Simulation summary

| Crystal | Symmetry | System | lab value | Method | Remark | Result |
|---|---|---|---|---|---|---|
| (100)-oriented RuCs2O2Cl4 surface | I4/mmm | film thickness 7.2 Å | - | HSE06 hybrid DFT | - | computed smallest direct gap 3.229 eV |
| (100)-oriented ZrScSi surface | P4/nmm | film thickness 8.0 Å | - | HSE06 hybrid DFT | - | density of states within about 0.2 eV of the Fermi level 0.717 states/eV per atom |
| HgZn2S3 | R3 | neutral S vacancy (site 1 of 4), 24-atom cell, from the pure elements | - | mBEEF | doubtful: it includes the strain energy of another functional's geometry | defect formation energy 1.58 eV |
| MgO | - | - | volume 9.44 Å³/atom (diffraction) | mBEEF | - | volume 9.2 Å³ per atom |
| CsMnTe2 | P-1 | neutral Li interstitial, 32-atom cell, from the pure elements | - | PET-OMat-S (machine-learned potential) | - | defect formation energy -0.73 eV |
| Sc6O5 | C2/m | - | - | r2SCAN meta-GGA | - | energy of formation -2.87 eV per atom |
| CaH2O2-II | - | neutral missing O atom (5-fold site), simulation box of 40 atoms | - | r²SCAN+D3(BJ) | - | computed widest gap near the Fermi level 4.634 eV; computed gap between filled and empty levels 4.634 eV |
| CoLa4Cl5 | C2/m | neutral missing Cl atom (site 1 of 3), relative to the pure elements, supercell of 30 atoms | - | HSE06 hybrid DFT | doubtful: it includes the strain energy of another functional's geometry | defect formation energy 4.37 eV |